1. CsF5MnPd [Imma, #74]: DFT-r2SCAN magnetization M 0.00 Bohr magnetons per atom
2. cubic O3SrTi, at 7.5 gigapascals: DFT-r2SCAN calculated minimum direct band gap 2.681 eV; vs measured: O3SrTi (cubic perovskite, Pm-3m) at ambient pressure: smallest direct gap = 3.75 eV (Γ-Γ)
3. AsIn2P [Pmm2, #25], (001) biaxial strain, ε∥ = +4.5%, ε⊥ = 0: DFT-PBEsol average nearest-neighbour interatomic distance 2.660 Å, minimum first-shell distance around P 2.639 Å, distance from P to its farthest first-shell neighbor 2.642 Å
4. AlGaO6Sc2 [R3, #146]: DFT-HSE06 calculated minimum direct band gap 6.482 eV
5. InBPAs [P3m1], -1.6% biaxial strain in the (10-10) plane: DFT-PBEsol mean density of states in a window of roughly ±0.2 eV centred on EF 0.078 states/eV per atom, strain energy 6.061 meV/atom, average in-plane stress (tensile positive) -3.246 GPa
6. Se3TeW2, 2D slab, +2.25% in-plane uniaxial strain perpendicular to the shortest lattice vector: DFT-PBE (remark: doubtful) CBM depth below vacuum 3.91 eV
7. BP [P-6m2, #187]: DFT (LDA) V/N 15.6 Å^3/atom; vs measured: BP (F-43m): volume = 11.77 Å³/atom (diffraction)
8. FeLuNiO4 [R3m, #160], -3% biaxial strain parallel to (0001): PET-OMat-S (machine-learned potential) V/N 12.0 Å^3/atom